Simulation summary

Q: What does r²SCAN+D3(BJ) give for a neutral S-on-Sn antisite in 2H-SnS2 in P-3m1 (under +1% of biaxial strain in the (0001) plane, 27-atom cell, Sn-rich) (remark: doubtful: it includes the strain energy of another functional's geometry)?
A: The energy of formation is 4.41 eV.

Task: estimate the HSE06@PBE result for the (001) surface of pyrite-type HAlO2 (11.9 Å slab).
Answer: conduction band minimum below the vacuum level 2.27 eV

Task: estimate the r²SCAN+D3(BJ) result for a germanium substitutional on aluminum (Ge(Al)) (site 4 of 4) in Al4Se3S in P3m1 (1 out of 16) (remark: doubtful).
Answer: M_tot per cell 0.109 μB and maximum atom-resolved spin moment 0.005 μB

Q: What does PET-MAD-S 1.6 (machine-learned potential) give for a neutral Hf vacancy (site 1 of 2) in Hf2TiN3 in P-3m1 (48-atom cell, from the pure elements)?
A: The energy of formation is 2.00 eV.

Q: What does SevenNet-l3i5+D3(BJ) (machine-learned potential) give for the (100) surface of Cd3F2Br4 in I4/mmm (12.2 Å slab)?
A: The surface energy per unit area is 0.20 J/m².

Q: What does GGA-PBEsol give for the (010) surface of GaAl2In3P3As3 in Cm (6.1 Å slab)?
A: The average nearest-neighbor distance is 2.415 Å, the slab thickness between the outermost nuclei is 4.604 Å and the shortest interatomic distance is 2.323 Å.

Q: What does LDA give for a boron substitutional on beryllium (B(Be)) (site 3 of 3) in Be3Te2S in Cc (1 out of 18) (remark: doubtful: it includes the strain energy of another functional's geometry)?
A: The substitutional energy is 3.12 eV.

Task: estimate the GGA-PBEsol result for a bismuth substitutional on germanium (Bi(Ge)) (site 2 of 3) in Si3Ge3N8 in Pm (1 out of 6).
Answer: unit-cell edge length a 7.997 Å, b-axis length 3.040 Å, cell length c 7.820 Å, doped-site bond distance d_avg, averaged over the 4 nearest neighbours 2.129 Å and per-atom volume change ΔV/V_0 3.350 %

Q: What does GGA-PBE give for neutral antimony on the gallium site (Sb(Ga)) in Al4GaSb5 in Cm (50 atoms per supercell, pure elements as reference) (remark: doubtful: it includes the strain energy of another functional's geometry)?
A: The energy of formation is 1.77 eV.

Task: estimate the PET-OMAD-S+D3(BJ) (machine-learned potential) result for α-GaN.
Answer: ΔH_f -0.68 eV per atom
As measured, it has a formation enthalpy of -130 kJ/mol (a quantity whose measured values have been debated).

Q: What does LDA give for the (001) surface of NiPd2IrGe2 in P-4m2 (12.9 Å slab) (remark: doubtful: it includes the strain energy of another functional's geometry)?
A: The surface energy per unit area is 1.57 J/m².

Task: estimate the MACE-MPA-0 (machine-learned potential) result for an arsenic substitutional on sulfur (As(S)) (next to 2 Sn and 1 Ta) in SnTaS2Se2 in Pm (1 out of 8) (remark: doubtful: it includes the strain energy of another functional's geometry).
Answer: substitutional energy 1.34 eV

Q: What does PET-MAD-S 1.6 (machine-learned potential) give for ZrSe2 in P21/c?
A: The atomic volume is 24.1 Å^3/atom.

Q: What does r²SCAN give for a sheet of InGaSeTe in P3m1 (1 layer)?
A: The calculated band gap is 2.15 eV.

Q: What does GGA-PBE give for the (001) surface of Th2S3-type Ti2O3 (8.2 Å slab)?
A: The workfunction is 3.65 eV.
In experiments on Ti2O3 (R-3c), the work function is 3.9 eV (single crystal, (10-12) face, UHV cleaved).

Task: estimate the GGA-PBEsol result for Mg3CdO4 in P-43m.
Answer: compression modulus 116 GPa